DFT results

We ran r²SCAN on Mg2ZnO3 (space group P-3m1) and found that its volume is 9.4 Å³/atom.

When GaSb (space group P4/mmm) (at 6 GPa) is calculated with GGA-PBEsol, the volume is 21.1 Å³/atom.

When Ni3TeO6 (space group R3) (ε_biax = -1% in the (0001) plane) is calculated with MACE-MPA-0 (machine-learned potential), the volume is 10.6 Å³/atom. Experiment gives unstrained Ni3TeO6 (R3) a volume of 10.34 Å³/atom (diffraction).

When RuSi2 (space group Fm-3m) is calculated with GGA-PBE, the volume is 15.3 Å³/atom.

When SnSi2 (space group Imma) (at 3 GPa) is calculated with PET-OMAD-S (machine-learned potential), the volume is 23.1 Å³/atom.

We ran AM05 on Li2NbBiS6 (space group R-3) and found that its volume is 21.4 Å³/atom.

We ran MACE-MPA-0+D3(BJ) (machine-learned potential) on ordered Ge0.25Si0.75O2 (space group P321) (ε_biax = -1% in the (0001) plane) and found that its volume is 16.0 Å³/atom.

We ran MACE-MPA-0 (machine-learned potential) on Fe4CoPtNi4 (space group Pm) (ε_biax = +4.5% in the (001) plane) and found that its volume is 12.7 Å³/atom.